Task: estimate the DFT-PBEsol result for Zr3Pt2Si4 (No. 12).
Answer: reflectance R at λ = 589 nm 53.12 %, refractive index at 589 nm 3.418, optical extinction coefficient at a wavelength of 589 nm 3.106, refractive index at 193 nm 1.988 and optical extinction coefficient at a wavelength of 193 nm 2.417

Task: estimate the DFT-r2SCAN result for MgMoO4 (P4/nbm).
Answer: strong-absorption onset (α = 10 μm⁻¹) 3.451 eV, reflectance R at λ = 589 nm 18.59 %, refractive index at 589 nm 2.516, optical extinction coefficient at a wavelength of 589 nm 0.000, refractive index at 193 nm 2.247 and optical extinction coefficient at a wavelength of 193 nm 0.903
In the lab, MgMoO4 (C2/m) shows a refractive index of 1.82 (powder, at 589 nm, least principal value, grain immersion in white light).

Task: estimate the r2SCAN+D3(BJ) result for V2Se5 (No. 59).
Answer: atomic volume 28.3 Å³ per atom

Q: What does DFT-HSE06 give for CsHg2InTe4 (No. 23)?
A: The atomic volume is 43.0 Å³ per atom.

Q: What does rVV10 give for MgCdCl2 (C2/m)?
A: The volumetric mass density is 3.275 g/cm^3, the ⟨dNN⟩ is 2.782 angstrom, the a-axis lattice constant is 6.244 angstrom, the unit-cell edge length b is 3.605 angstrom, the length of lattice vector c is 9.578 angstrom and the conventional-cell β is 102.4 deg.

Task: estimate the MS2 result for PtPd2Tl (No. 123) (+1.6% biaxial strain in the (001) plane).
Answer: DOS within ~0.2 eV of EF 0.773 states/eV per atom and average Fermi velocity 3.507 10⁵ m/s

Q: What does HSE06+D3 give for C2N4O4S3 (No. 15) (at 4.5 GPa)?
A: The atomic volume is 12.7 Å³ per atom.
Experimentally, C2N4O4S3 (C2/c) at ambient pressure has a volume of 15.61 Å³/atom (293 K, diffraction).

Q: What does r2SCAN+SOC give for Y4Au3Zn (P4/mmm) (-1% biaxial strain in the (001) plane)?
A: The atomic volume is 22.6 Å³ per atom.

Q: What does PET-OMat-S (machine-learned potential) give for Ni8CuRhAl10 (I4/mmm) (+1.5% biaxial strain in the (001) plane)?
A: The strain energy per atom is 2.407 meV per atom and the mean in-plane stress σ∥ (positive = tensile) is 2.116 GPa.

Task: estimate the rev-vdW-DF2 result for SO2 (No. 41) (-1% uniaxial strain along [010]).
Answer: atomic volume 17.2 Å³ per atom
In the lab, unstrained SO2 (Aea2) shows a volume of 18.45 Å³/atom (143 K, diffraction).

Q: What does DFT-r2SCAN give for MnCu4Hg5 (No. 123) (+2.4% biaxial strain in the (001) plane, other dimensions held)?
A: The calculated band gap is 0.00 eV.

Task: estimate the B1WC result for YOBr (No. 129).
Answer: calculated lowest direct bandgap 5.709 eV

Q: What does r2SCAN-L give for Mn2SSe2 (No. 166) (remark: doubtful: it includes the strain energy of another functional's geometry)?
A: The formation energy from the elements is -0.64 eV atom⁻¹.

Task: estimate the vdW-DF3-opt1 result for TaNi2Al5 (No. 139) (at 6 GPa).
Answer: atomic volume 13.2 Å³ per atom

Q: What does PBEsol+DMFT give for Ir2Rh3Pt2 (No. 12)?
A: The maximum PM-phase persistent d-shell moment is 0.150 μB, the largest equal-time local magnetic moment of any d shell is 1.294 μB and the mass enhancement factor is 1.109.

Q: What does HSE06+D3(BJ) give for COSe (No. 160)?
A: The single-crystal elastic constant C33 is 30.79 GPa, the single-crystal elastic constant C44 is 2.43 GPa and the isotropic Poisson ratio (VRH) is 0.250.

Q: What does PET-OMat-S (machine-learned potential) give for Mn5Fe4Rh (No. 123)?
A: The frequency of the lowest Γ-point optical mode (negative values denote imaginary frequencies) is 80.69 cm^-1.

Q: What does DFT-HSE06 give for LaTaN2O (Fmmm) (+1.5% uniaxial strain along [100])?
A: The CBM effective mass is 0.36 m0.

Task: estimate the DFT-HSE06 result for LuOs2Ge2 (No. 139).
Answer: atomic volume 17.4 Å³ per atom

Q: What does DFT-PBEsol give for KRhSe2 (No. 166) (+2% uniaxial strain along [0001], other dimensions held)?
A: The mh* (harmonic average over directions) is 1.172 m0, the strain energy per atom is 1.647 meV per atom and the σ (uniaxial, tension positive) is 1.293 GPa.

Task: estimate the SevenNet-l3i5 (machine-learned potential) result for BaTaNO2 (No. 123).
Answer: single-crystal elastic constant C44 110.0 GPa, isotropic Poisson ratio (VRH) 0.236, longitudinal wave velocity of the polycrystalline aggregate 6.213 km/s, aggregate shear-wave velocity VS 3.650 km/s and θD from the mean sound velocity 497.6 K

Task: estimate the DFT-r2SCAN result for In5GaAs2Sb4 (No. 6) (-0.5% uniaxial strain along [010]).
Answer: atomic volume 25.7 Å³ per atom

Q: What does SOGGA give for Co2PtCu (No. 47)?
A: The orbital magnetic moment μL of the most magnetic species is 0.080 μB.

Q: What does r2SCAN+rVV10 give for Au7Ge (No. 225) (remark: doubtful)?
A: The DOS within ~0.2 eV of EF is 0.295 states/eV per atom.